DFT results

Formula; Space group; Case; Theory; Remark; Bulk modulus [GPa]; observed
double perovskite LiBa2ReO6; -; -; r²SCAN; -; 94; -
As2Te2Se; R3m, #160; on the lattice of As2Te2S; PBE+D3(BJ); -; 70; -
cubic Na3Bi; -; -; PET-OMat-S (machine-learned potential); -; 19; -
Li5ZrNAs2; P4/mmm, #123; -; r²SCAN; -; 66; -
PbSnO3; Cmcm, #63; on the lattice of PbGeO3; r2SCAN+rVV10; -; 244; -
CoAgCu3; I4mm, #107; -; PET-OMat-S (machine-learned potential); -; 135; -
chalcopyrite LiInTe2; I-42d; -; PET-OMat-S (machine-learned potential); -; 23; -
rock-salt SnS; -; -; rVV10; -; 55; SnS (alpha): bulk modulus = 36.6 GPa
ordered Sn0.2Si0.8C; R3m, #160; -; SevenNet-l3i5 (machine-learned potential); -; 209; -
ReSSe; R3m, #160; -; PBE+D3(BJ); -; 55; -
Be7HgSe6Te2; Amm2; -; PET-OMAD-S (machine-learned potential); -; 67; -
ScInAl2N4; P-42m, #111; -; GGA-PBEsol; -; 168; -
RbF; F-43m; -; PBE+D3(BJ); -; 19; RbF (NaCl structure, Fm-3m): bulk modulus = 26.2 GPa (298 K, adiabatic)
In2Ag3Ge2; C2/m, #12; -; PET-OMat-S (machine-learned potential); doubtful; 53; -
MgCu5O6; P3m1, #156; -; MACE-MPA-0 (machine-learned potential); -; 129; -
B1 InN; -; -; PET-MAD-S 1.6 (machine-learned potential); -; 187; bulk modulus = 170 GPa
HfZr3O8; C222; -; SevenNet-l3i5 (machine-learned potential); -; 177; -
In5AlSb4As2; Cm; -; GGA-PBEsol; -; 48; -
ordered Ge0.75Si0.25; P-4m2, #115; -; DFT-LDA; -; 80; -
NiCu4; R-3m, #166; -; MEAM (force field); -; 151; -
ordered Ge0.5Sn0.5O2; Cmmm, #65; -; MACE-MPA-0 (machine-learned potential); -; 190; -
L12 Ni3Si; -; on the lattice of Ni3Ge; GGA-PBEsol; -; 186; -
CsAu4Se3; P4/mmm; -; PET-OMAD-S (machine-learned potential); -; 42; -
LaLuO3; P63/mmc, #194; -; MACE-MPA-0 (machine-learned potential); -; 125; -
Cs5SrCaP3; I-4m2; -; PET-OMat-S+D3(BJ) (machine-learned potential); -; 21; -
HfSiC2; P63mc, #186; -; PET-OMAD-S (machine-learned potential); -; 168; -
Cs2Te3; Cmc21, #36; -; r²SCAN; -; 11; -
Pt2AuAg; Pmm2, #25; -; SevenNet-0 (machine-learned potential); -; 173; -
Fe2CoMn; R3m; -; PET-OMat-S (machine-learned potential); -; 120; -
rock-salt GaAs; Fm-3m; -; DFT-LDA; -; 87; GaAs (cubic, F-43m): bulk modulus = 75 GPa
Pb3GeSn2; P3m1, #156; -; PET-OMat-S (machine-learned potential); -; 30; -
wurtzite ZnSe; P63mc, #186; -; GGA-PBE; -; 57; ZnSe (F-43m): bulk modulus = 62.4 GPa